Within HSE06, a (101)-oriented stannite-type Ag2ZnSnS4 surface (a half-occupied layer of Zn termination above S, from the bulk band edges) is found to have an ionization energy of 6.18 eV.

a (102)-oriented tetragonal CsPb2Cl5 surface (Pb termination above 2 Cl, from the bulk band edges) was studied in HSE06, where its ionization energy equals 6.98 eV.

Within r2SCAN, a (110)-oriented orthorhombic LaTaO4 surface (O termination above La, from the bulk band edges) is found to have an ionization energy of 6.01 eV.

Within HSE06, a (11-1)-oriented Zn2Si2AsP3 surface (C2, No. 5) (ZnSiAsP termination above SiP, from the bulk band edges) is found to have an ionization energy of 5.77 eV.

a (112)-oriented Ruddlesden–Popper Ba3Sn2O7 surface (a half-occupied layer of BaO termination above Sn, from the bulk band edges) was studied in r2SCAN, where its ionization energy equals 5.37 eV.

a (11-20)-oriented AgC2N3 surface (P3121, No. 152) (N termination above 2 C, 2 N, N, 2 Ag (out of Ag3C2N4) and 2 C, from the bulk band edges) was studied in HSE06, where its ionization energy equals 7.41 eV.

Within HSE06, a (001)-oriented Ba3P3N7 surface (P2/c, No. 13) (Ba termination above PN, from the bulk band edges) is found to have an ionization energy of 3.89 eV.

Within HSE06, the (100) surface of γ-Ca2SiO4 (Pnma) (ending in Ca over 2 O, from the bulk band edges) is found to have an ionization energy of 5.50 eV.

The (010) surface of Fe2(SeO4)3 (P21/c) (ending in O (out of Se2O3) over 2 O, O, half a plane of Se, O, Se2O2 (out of Se2O3), O, 2 O, 2 Fe, O, 2 O, O, 2 Fe, 2 O, O, Se2O3, O, 2 O, O and 2 Se, from the bulk band edges) was studied in HSE06, where its ionization energy equals 11.05 eV.

a (31-1)-oriented Ba2Hf3O8 surface (C2/m, No. 12) (O termination above O and Hf, from the bulk band edges) was studied in r2SCAN, where its ionization energy equals 6.16 eV.

a (101)-oriented CuMg2InS4 surface (I-42m, No. 121) (a half-occupied layer of Cu termination above S, from the bulk band edges) was studied in r2SCAN, where its ionization energy equals 5.55 eV.

Within r2SCAN, a (001)-oriented K2SnCl4·H2O surface (Pnma, No. 62) (2 Cl termination above 2 K, from the bulk band edges) is found to have an ionization energy of 6.10 eV.

a (110)-oriented spinel MgGa2O4 surface (Fd-3m, No. 227) (a half-occupied layer of Ga termination above O, from the bulk band edges) was studied in r2SCAN, where its ionization energy equals 7.06 eV.

Within HSE06, the (001) surface of NaCuZr2F11 (P-1) (ending in half a plane of Na over F, from the bulk band edges) is found to have an ionization energy of 9.39 eV.

a (112)-oriented CaSi(PO4)2 surface (C2/m, No. 12) (O termination above O and P, from the bulk band edges) was studied in HSE06, where its ionization energy equals 9.69 eV.

Within HSE06, a (10-11)-oriented BaSb2O6 surface (P-31m, No. 162) (2 O termination above Sb, from the bulk band edges) is found to have an ionization energy of 8.49 eV.

a (010)-oriented AgMgInSe3 surface (Cm, No. 8) (AgMgInSe3 termination above AgMgInSe3, from the bulk band edges) was studied in r2SCAN+rVV10, where its ionization energy equals 5.47 eV.

Within HSE06, the (110) surface of Zr3WN6 (Cmc21) (ending in N over ZrN, from the bulk band edges) is found to have an ionization energy of 5.92 eV.

Within HSE06, a (110)-oriented CsSH surface (I4/m, No. 87) (a half-occupied layer of Cs2S2 termination above H, from the bulk band edges) is found to have an ionization energy of 5.18 eV.

Within HSE06, a (311)-oriented rock salt CdS surface (Fm-3m, No. 225) (a half-occupied layer of S termination above Cd, from the bulk band edges) is found to have an ionization energy of 6.06 eV. Experimentally, CdS (P63mc) has an ionisation energy of 7.26 eV (photoemission).

a (001)-oriented SrTi2O5 surface (C2, No. 5) (a half-occupied layer of Sr termination above O, from the bulk band edges) was studied in r2SCAN, where its ionization energy equals 4.76 eV.

a (0001)-oriented SiP surface (R-3m, No. 166) (P termination above Si, from the bulk band edges) was studied in HSE06, where its ionization energy equals 5.27 eV.

Within HSE06, a (10-11)-oriented MgZnMnF6 surface (P-31c, No. 163) (F termination above F and Zn, from the bulk band edges) is found to have an ionization energy of 7.41 eV.

Within r2SCAN+rVV10, a (0001)-oriented HfS2 surface (R-3m, No. 166) (S termination above Hf, S and S, from the bulk band edges) is found to have an ionization energy of 6.56 eV.

The (100) surface of BaCaSi (Pnma) (ending in Ba over Ca, from the bulk band edges) was studied in r2SCAN, where its ionization energy equals 1.96 eV.

a (110)-oriented In3GaO6 surface (Ia-3, No. 206) (InO2 termination above O, from the bulk band edges) was studied in HSE06, where its ionization energy equals 7.41 eV.

a (100)-oriented K2PbNi(NO2)6 surface (Fm-3, No. 202) (2 O termination above a half-occupied layer of K and N, from the bulk band edges) was studied in HSE06, where its ionization energy equals 6.47 eV.

a (001)-oriented Ho2Cu(SO4)2(TeO3)2 surface (P-1, No. 2) (Ho termination above O, from the bulk band edges) was studied in HSE06 (remark: 4f levels left out), where its ionization energy equals 8.23 eV.

Within HSE06, a (20-1)-oriented CaV2O6 surface (C2/m, No. 12) (O termination above V, from the bulk band edges) is found to have an ionization energy of 9.72 eV.

Within HSE06, a (111)-oriented half-Heusler TiPtSn surface (F-43m, No. 216) (Sn termination above Pt, from the bulk band edges) is found to have an ionization energy of 4.56 eV.

Within r2SCAN+U, a (10-1)-oriented Y3VO5(OH)3 surface (P21/m, No. 11) (Y termination above O3H2, from the bulk band edges) is found to have an ionization energy of 3.69 eV.

a (010)-oriented Cs2MnV2O6Br2 surface (Cmm2, No. 35) (O termination above Cs, from the bulk band edges) was studied in HSE06, where its ionization energy equals 5.71 eV.